Computed values

Compound	Space group	System	Theory	Remark	Result	expt.
intermetallic CoRu2Ni	P-6m2, #187	-	GGA-PBE	-	volume 12.4 Å³/atom	-
Mn4O3S3	R32, #155	ε_biax = +3% in the (0001) plane, all other strains zero	GGA-PBE	doubtful: the gap is so narrow that the bands may be crossed or inverted	theoretical band gap 0.11 eV	-
strontium magnesium titanium oxide (SrMgTi2O6)	I-42m, #121	-	rigid-ion Morse (force field)	without LO-TO splitting	highest zone-center phonon 871 cm-1	-
tantalum molybdenum sulfide (TaMoS4)	-	2D slab	GGA-PBE	-	work function 5.94 eV	-
silica (SiO2)	Ima2, #46	-	PBE+D3	-	volume 18.0 Å³/atom	SiO2 (P3221): volume = 12.55 Å³/atom (diffraction)
calcium magnesium chloride (CaMgCl4)	P4/mmm, #123	-	HSE06 hybrid DFT	-	theoretical band gap 4.54 eV	-
Al2AsSb	R3m	-2% uniaxial strain along [11-20]	GGA-PBEsol	-	theoretical band gap 0.32 eV	-
YSc4In3N8	Pm	+2% biaxial strain in the (001) plane	GGA-PBE	-	theoretical band gap 1.15 eV	-